Calculations on the (11-20) surface plane of trigonal NaAg2TlSe2 (space group P-3m1, #164) (8.9 Å thick) with r²SCAN yield an ionization energy of 4.7 eV.

With HSE, we obtain for tetragonal TiRh4Zn2Ge (space group P4/mmm, #123) a density of states within about 0.4 eV of the Fermi level of 0.230 states/eV per atom.

Calculations on neutral Cu on the P site in tetragonal NpCuPO (space group P4/nmm, #129) (32-atom supercell, elemental reference states) with DFT-LDA yield a defect formation energy of 2.7 eV.

With vdW-DF, we obtain for the (100) surface plane of tetragonal LaScRhSi2 (space group I-4m2, #119) (8.3 Å thick) (remark: doubtful: it includes the strain energy of another functional's geometry) a surface energy of 1.6 J/m2.

With r²SCAN, we obtain for a substitutional B impurity at the C site (site 1 of 6) in trigonal Ta2Mo3CrC6 (space group P3m1, #156) (on 1 of 24 sublattice sites) a lattice constant a of 2.933 Å, a lattice constant c of 16.81 Å, a mean distance from the doped site to its 6 nearest neighbours of 2.244 Å and a change in volume per atom of 0.422 %.

With HSE, we obtain for trigonal PtNi3Cu2Al4 (space group P3m1, #156) a density of states within about 0.4 eV of the Fermi level of 0.358 states/eV per atom.

Experimentally, undoped CuGaSe2 (I-42d) has a band gap of 1.69 eV (single crystal). With GGA-PBEsol, we obtain for a substitutional Be impurity at the Ga site in chalcopyrite CuGaSe2 (on 1 of 10 sublattice sites) a calculated widest gap near the Fermi level of 0.308 eV and a calculated gap between filled and empty levels of 0.000 eV.

Experimentally, InS (Pnnm) has a volume of 23.29 Å³/atom (diffraction). Calculations on rhombohedral InS (space group R-3m, #166) with PET-MAD-S 1.6+D3(BJ) (machine-learned potential) yield a volume of 26 Å³/atom.

With r2SCAN+SOC, we obtain for a substitutional Pb impurity at the In site in rhombohedral Y4Zn3In (space group R-3m, #166) (on 1 of 4 sublattice sites) a density of states within about 0.4 eV of the Fermi level of 0.666 states/eV per atom.

Calculations on monoclinic Cu2Ni3Pd2 (space group Cm, #8) with GGA-PBEsol yield a volume of 12 Å³/atom.

With HSE, we obtain for Al substituting for Ge in HfGeS (space group P4/nmm) (1 in 8) a substitution energy of 0.0 eV.

Calculations on the (11-20) surface of Sc4IrCoNi2 (space group R-3m) (6.6 Å film) with BLYP (remark: doubtful: it includes the strain energy of another functional's geometry) yield a surface energy of 1.3 J/m2.